Calculated properties

PBEsol predicts that Al2MgH8 (P-3m1) (remark: doubtful: it includes the strain energy of another functional's geometry) has a ΔH_f of -0.04 eV/atom. Experiment gives Al2MgH8 (P-3m1) a formation enthalpy of -70.6 kJ/mol (at 298.15 K).
PET-OMAD-S (machine-learned potential) predicts that Pd2BiAs (P-6m2) has a ΔH_f of -0.26 eV/atom.
rev-vdW-DF2 predicts that ordered La5Ge1.5Si1.5 (P-62m) (remark: doubtful: it includes the strain energy of another functional's geometry) has a ΔH_f of -0.65 eV/atom.
r2SCAN gives TiSiC2 (P3m1) a ΔH_f of -0.29 eV/atom.
SevenNet-l3i5 (machine-learned potential) gives NiCoIrTa (Pmmm) a ΔH_f of -0.40 eV/atom.
PBE gives VScMg2 (Pmmm) (ferromagnetic configuration) a ΔH_f of 0.24 eV/atom.
MACE-MPA-0 (machine-learned potential) gives ilmenite SnCdO3 (R-3) a ΔH_f of -1.59 eV/atom.
PBE gives Zn5STe4 (I4/mmm) a ΔH_f of -0.21 eV/atom.
PBE gives AlSbFe2O6 (R3) (remark: doubtful: it includes the strain energy of another functional's geometry) a ΔH_f of -1.55 eV/atom.
r2SCAN+rVV10 predicts that InB3N2P2 (P-6m2) (remark: doubtful: it includes the strain energy of another functional's geometry) has a ΔH_f of 0.50 eV/atom.
PBE+D3 gives Sn2Pb (P2) a ΔH_f of 0.07 eV/atom.
LDA gives Nb2SSe2Te (P3m1) (P3m1 site ordering, fraction of unlike pairs = 27%) (remark: doubtful: it includes the strain energy of another functional's geometry) a ΔH_f of -0.84 eV/atom.
MACE-MPA-0 (machine-learned potential) gives Sn4S5Se3 (Cm) a ΔH_f of -0.38 eV/atom.
PBEsol gives GeIn2S2Te2 (Imm2) a ΔH_f of -0.21 eV/atom.
SevenNet-l3i5 (machine-learned potential) predicts that In4Ag4Se7S (R3m) has a ΔH_f of -0.33 eV/atom.
PBEsol predicts that AlGaScInO6 (R3) has a ΔH_f of -2.56 eV/atom.
SevenNet-l3i5 (machine-learned potential) gives SrHgF3 (R3c) a ΔH_f of -2.67 eV/atom.
r2SCAN predicts that SiO2 (P6_222) (remark: doubtful: it includes the strain energy of another functional's geometry) has a ΔH_f of -3.04 eV/atom. Experiment gives SiO2 (α) a formation enthalpy of -910.7 kJ/mol (single crystal, 298.15 K, calorimetry).
WC predicts that PdPtGe2 (Pmc2_1) (remark: doubtful: it includes the strain energy of another functional's geometry) has a ΔH_f of -0.50 eV/atom.
MACE-MPA-0 (machine-learned potential) predicts that MoZr4W3Si8 (Pm) has a ΔH_f of -0.45 eV/atom.
LDA gives TiKSSe (Pmm2) a ΔH_f of -1.08 eV/atom.
PBE gives cubic TaPb2ScO6 (Fm-3m) a ΔH_f of -2.34 eV/atom.
r2SCAN predicts that Ni12PdFe2Mn (R-3m) has a ΔH_f of -0.10 eV/atom.
LDA predicts that Hf2Zr2Se5Te3 (Pm) (remark: doubtful: it includes the strain energy of another functional's geometry) has a ΔH_f of -1.16 eV/atom.